Simulation summary

ZrTi5AlP2 (space group Amm2) by PBEsol => enthalpy of formation -0.73 eV per atom
Ba2 Mn1 O8 P2 (space group C2/m, monoclinic), +1.6% biaxial strain in the (001) plane by HISS => largest local spin magnetic moment μ_spin 4.397 μB, strain energy 3.841 meV/atom, direction-averaged in-plane stress σ_ip (positive for tension) 2.278 GPa
ordered Cd0.25Mg0.75O (space group R-3m, rhombohedral) by MS-PBEl (remark: doubtful: it includes the strain energy of another functional's geometry) => enthalpy of formation -2.21 eV per atom
Zr10PdPt (space group C2/m) by r2SCAN+SOC => electronic DOS in a window of about ±0.4 eV centered on the Fermi energy 1.133 states/eV per atom
N6 O1 P4 (space group Pnnm, orthorhombic) by HSE06+BSE => binding energy of the lowest zero-momentum exciton 1.187 eV, energy of the lowest optically active exciton 5.158 eV, BSE refractive index at 589 nm 1.911
Mn1 O6 Pb1 W1 (space group P312, trigonal), on the lattice of BaMnWO6 by r2SCAN => isotropic shear modulus μ (Hill approximation) 36.84 GPa, modulus of elasticity (Hill average) 95.56 GPa, elastic stiffness coefficient c11 193.0 GPa, elastic stiffness coefficient c12 82.02 GPa, elastic stiffness coefficient c13 32.52 GPa, elastic stiffness coefficient c33 93.01 GPa
Cd1 Cu2 Hf1 Se4 (space group I-42m, tetragonal) by HSE06 => calculated band gap 2.04 eV
Pd3 Pt2 (space group I4/mmm, tetragonal) by OFR2 => calculated band gap 0.00 eV
Ta2WNbSe8 (space group P-6m2) by r2SCAN+D3(BJ) => volumetric mass density 8.069 g/cc, avg. NN distance r_NN 2.578 Å, cell length a 3.412 Å, length of lattice vector c 25.92 Å, Nb-site bond length averaged over the 6 nearest neighbours 2.588 Å
TiNi5 (space group C2/m) by r2SCAN => Ti-site bond length averaged over the 12 nearest neighbours 2.518 Å
Al1 In1 La4 Rh4 (space group C2/m, monoclinic) by PBEsol => enthalpy of formation -0.72 eV per atom
zinc telluride (ZnTe) (space group F-43m, cubic), +1.2% shear strain between [110] and [001] by PBEsol => CBM effective mass 0.08 m_e [observed: unstrained ZnTe (cubic, F-43m): electron mass = 0.122 m_e]
cubic perovskite sodium tantalum oxide by BLYP => volume 12.8 Å^3/atom [observed: volume = 12.15 Å³/atom (diffraction)]
PtAg3 (space group P63/mmc), started as P63/mmc by HSE06 => electronic DOS in a window of about ±0.2 eV centered on the Fermi energy 0.247 states/eV per atom, ΔE relative to I4/mmm 133.4 meV/atom
Ba2TiSnO6 (space group Fm-3m) by PBEsol => min. optical phonon freq. at Γ (imag. as negative) 120.4 cm-1, one-third of the trace of the high-frequency dielectric tensor 5.313, direction-averaged n(0) 2.305, birefringence (n_e − n_o) 0.000
Cl1 I1 Sr1 (space group C2/m, monoclinic) by HSE06+D3(BJ) => calculated band gap 5.46 eV
Co3 Mo1 Ni1 Si7 (space group Pmm2, orthorhombic) by PET-OMat-S (machine-learned potential) => min. optical phonon freq. at Γ (imag. as negative) 121.8 cm-1
Dy1 H1 O2 (space group P2_1/m, monoclinic) by HSE06 => largest local spin magnetic moment μ_spin 4.932 μB [observed: ordered moment = 9.4 μB (monoclinic, for Dy, 4.2 K)]
WMn2Al (space group P4/mmm) by rMS-RPBEl (remark: doubtful) => magnetic moment 0.20 μB/atom
Co2 Cu2 Hf3 (space group I4/mmm, tetragonal), at 3 GPa by PBEsol => electronic DOS in a window of about ±0.2 eV centered on the Fermi energy 0.833 states/eV per atom, spin polarisation near the Fermi level -27.89 %
Ga4 Rh2 Zr3 (space group P-6, hexagonal), at 8 GPa by r2SCAN => volumetric change -4.805 %
Ag1 Ca1 Pd1 Si2 (space group I-4m2, tetragonal) by PET-OMat-S (machine-learned potential) => isotropic shear modulus μ (Hill approximation) 37.58 GPa, modulus of elasticity (Hill average) 99.27 GPa, elastic stiffness coefficient c11 141.8 GPa, elastic stiffness coefficient c12 46.05 GPa, elastic stiffness coefficient c13 77.61 GPa, elastic stiffness coefficient c33 155.7 GPa
As1 Ca2 I1 (space group P3m1, trigonal) by GW (G₀W₀@PBE) => calculated band gap 3.02 eV
Al1 O4 W1 (space group Cmmm, orthorhombic), +1.5% uniaxial strain along [010] by r2SCAN => volume 10.0 Å^3/atom [observed: unstrained Al1 O4 W1 (C2/m): volume = 9.78 Å³/atom (diffraction)]
Ru1 V10 (space group C2/m, monoclinic), +2% biaxial strain in the (001) plane, other dimensions held by r2SCAN (remark: doubtful) => strain energy 13.77 meV/atom
Pt2 Se3 Ta1 Te3 (space group Cm, monoclinic), at 4 GPa by r2SCAN+D3(BJ) => volume 22.6 Å^3/atom
Gd4BiSbN4 (space group P4/mmm) by PBEsol (remark: without LO-TO splitting) => highest Γ-point phonon frequency 534 cm-1
scheelite-type NaO4I, +1% biaxial strain in the (001) plane, other dimensions held by r2SCAN => calculated direct band gap 2.522 eV
zirconium monotelluride (ZrTe) (space group P-6m2, hexagonal) by WC => electronic DOS in a window of about ±0.2 eV centered on the Fermi energy 0.157 states/eV per atom, average Fermi velocity 2.880 10⁵ m/s
Co5 Si3 U1 (space group P4/mmm, tetragonal), +0.75% biaxial strain in the (001) plane by HSE06 => magnetic moment 0.79 μB/atom
Hg2MgSTe2 (space group I-4m2) by B3PW91 => calculated direct band gap 1.260 eV
Na4 O5 Te1 (space group I4, tetragonal), -0.5% biaxial strain in the (110) plane by PBEsol => strain energy 0.208 meV/atom, direction-averaged in-plane stress σ_ip (positive for tension) -0.522 GPa